Calculated properties

Q: What does SCAN give for zinc-blende ZnSe (F-43m) (-0.5% uniaxial strain along [110])?
A: The average volume per atom is 22 Å³ per atom.
Measurements on unstrained ZnSe (F-43m) find a volume of 22.55 Å³/atom (diffraction).

Q: What does HSE06+D3(BJ) give for SbSF (Pnma, no. 62)?
A: The average volume per atom is 18 Å³ per atom.